Calculations on bcc Fe (Im-3m) with DFT (LDA) yield a cell volume per atom of 10.5 A^3/atom. In the lab, it shows a volume of 11.78 Å³/atom (diffraction).
Calculations on rock-salt AgCl with revPBE+D3(BJ) yield a cell volume per atom of 20.6 A^3/atom. In experiments on AgCl (Fm-3m), the volume is 21.33 Å³/atom (diffraction).
Calculations on SiSn (Pm, no. 6) with PET-OMat-S (machine-learned potential) yield a cell volume per atom of 27.8 A^3/atom.
With PBE+D3(BJ), we obtain for Sn₄S₅Se₃ (P3m1, no. 156) a cell volume per atom of 22.4 A^3/atom.
Calculations on zinc-blende AlAs (F4̄3m, no. 216) with DFT (r2SCAN) yield a cell volume per atom of 22.9 A^3/atom. As measured, it has a volume of 22.67 Å³/atom (diffraction).
With DFT (PBE), we obtain for LiNbWO6 (R3) a cell volume per atom of 12.1 A^3/atom. Measurements on LiNbWO6 (P-421m) find a volume of 11.29 Å³/atom (diffraction).
With r²SCAN+D3(BJ), we obtain for Zr₂SeTe₃ (Pm, no. 6) a cell volume per atom of 30.3 A^3/atom.
With Stillinger-Weber (force field), we obtain for Cd₄S₂TeSe (P4̄m2, no. 115) a cell volume per atom of 27.6 A^3/atom.
Calculations on Cu₃GaN (Pm3̄m, no. 221) with DFT (PBE) yield a cell volume per atom of 12.7 A^3/atom.
With PET-OMat-S (machine-learned potential), we obtain for HfNbN2 (P4/mmm) a cell volume per atom of 11.3 A^3/atom.
With RPBE, we obtain for rock-salt FeO a cell volume per atom of 10.4 A^3/atom. Measurements on it find a volume of 10.12 Å³/atom (298 K, diffraction).
With MACE-MPA-0 (machine-learned potential), we obtain for PbCaTi₂O₆ (I4̄2m, no. 121) a cell volume per atom of 12.1 A^3/atom.